Calculated properties

Crystal	Space group	expt.	Theory	Result
NaMnCl₃ (sodium manganese trichloride)	#82	-	r2SCAN+U	max. atomic moment 4.47 Bohr magnetons; volume magnetization μ_0M 0.00 T; ferromagnetic stabilization energy relative to the lowest competing magnetic order -20 meV per magnetic atom
FeCaBaN₂	#12	-	r2SCAN	net magnetic moment μ 0.00 μB per atom
TiLiKS₃	#15	-	r2SCAN	net magnetic moment μ 0.00 μB per atom
ZnNa₂GeSe₄	#82	-	r2SCAN+rVV10	volume per atom 25.6 Å3/atom
TiMn2Ni3Sb3	Imm2	-	r2SCAN+rVV10	net magnetic moment μ 1.00 μB per atom
Cu₂Pd₆B	#164	-	r2SCAN	mass density 10.45 g/cm^3; energy above the convex hull of competing phases 42 meV/atom; E_coh 4.43 eV atom⁻¹; D(E_F) 0.36 per eV per atom
AlCo₂Na₃O₆	#164	-	r2SCAN+U	net magnetic moment μ 0.00 μB per atom
KVO₃ (potassium metavanadate)	#12	KVO3 (Pbcm): band gap = 3.1 eV (powder, 295 K, diffuse reflectance)	r2SCAN	calculated band gap 3.35 eV
Sr2NiIrO6	I4/m	-	r2SCAN	mass density 7.18 g/cm^3; E_coh 5.17 eV atom⁻¹
Mn₅S₈	#164	-	r2SCAN	formation enthalpy -0.85 eV atom⁻¹
Os₂NbSc (110) surface	#225	-	r2SCAN	surface energy 2.75 J/m²
B1 manganese(II) oxide	-	density = 5.39 g/cm³ (single crystal, 298 K), cohesive energy = 4.742 eV per atom (298.15 K, atomisation enthalpy at 298 K)	r2SCAN	mass density 5.48 g/cm^3; energy above the convex hull of competing phases 30 meV/atom; E_coh 4.91 eV atom⁻¹